r2SCAN gives V2Fe4GeSi (P4/mmm) a mean atomic volume of 12 Å³/atom.
r2SCAN gives Cs3In3(PO4)4 (C2/c) a mean atomic volume of 16 Å³/atom. In experiments on it, the volume is 15.79 Å³/atom (293 K, diffraction).
r2SCAN predicts that Gd2Ag2SeS3 (Cm) has a mean atomic volume of 23 Å³/atom.
r2SCAN predicts that Ni$_{7}$Ge (Fm-3m, cubic) has a mean atomic volume of 11 Å³/atom.
r²SCAN+rVV10 gives Sr$_{2}$I$_{3}$Cl (C2/m, monoclinic) a mean atomic volume of 40 Å³/atom.
r2SCAN gives Y$_{3}$Mg$_{3}$Ag$_{2}$ (P-62m, hexagonal) a mean atomic volume of 26 Å³/atom.
r2SCAN gives ScNi$_{7}$ (Fm-3m, cubic) a mean atomic volume of 11 Å³/atom.
r2SCAN predicts that Na$_{3}$Sc$_{3}$IrO$_{8}$ (R-3m, rhombohedral) has a mean atomic volume of 12 Å³/atom.